First-principles data

With revTPSS, we obtain for BaAl₂SnO₆ (space group P4/mmm, tetragonal) (at 12 GPa) a theoretical band gap of 0.00 eV.
With r²SCAN0, we obtain for C₂H₁₂F₆N₆Ti (space group C2/m, monoclinic) (+1.2% biaxial strain in the (001) plane) a theoretical smallest direct gap of 5.622 eV.
With DFT-PBEsol, we obtain for Cs₂LiCrH₆ (space group P-3m1, trigonal) a net moment of 0.30 μB/atom.
Calculations on HfW₂S₈ (space group P-3m1, trigonal) with r²SCAN+D3(BJ) (remark: doubtful) yield a hole mass (harmonic mean over directions) of 0.774 m_e.
Calculations on germanium dioxide (space group C2/m, monoclinic) (+1% uniaxial strain along [001], other dimensions held) with DFT-PBEsol yield an energy relative to the unstrained cell of 0.245 meV/atom and a uniaxial stress, positive in tension of 0.365 GPa.
Calculations on cubic perovskite BaNbO₃ (space group Pm-3m, cubic) (+1% biaxial strain in the (111) plane) with DFT (LDA) yield a volume of 13.3 Å³/atom. Experiment gives unstrained BaNbO3 (Pm-3m) a volume of 13.18 Å³/atom (diffraction).
Calculations on CoPd₂NiGe₈ (space group C2, monoclinic) with DFT (r2SCAN) yield a density of states within about 0.4 eV of the Fermi level of 0.344 states/eV per atom.
With hybrid DFT (HSE06), we obtain for Mg2ZrSiO6 (space group R3) an energy of formation of -3.00 eV/atom.
Calculations on WNb₂S₄Se₂ (space group P3m1, trigonal) with r²SCAN+D3(BJ) yield a density of 5.952 g/cm³, a mean distance to the nearest neighbour of 2.489 Å, a lattice constant a of 3.321 Å, a lattice constant c of 19.15 Å and a mean distance from the Nb site to its 6 nearest neighbours of 2.468 Å.
Calculations on C₄H₂₀B₄Cl₂N₂O₆ (space group P-1, triclinic) (at 1 GPa) with r²SCAN+D3(BJ) yield a volume of 8.7 Å³/atom.
With vdW-DF2, we obtain for La₄FeCuCo₂Ge₈ (space group Cm, monoclinic) (at 7.5 GPa) a density of states within about 0.4 eV of the Fermi level of 0.549 states/eV per atom.
With r²SCAN+D3(BJ), we obtain for CCl2F3I (space group Cmce) a theoretical band gap of 2.47 eV.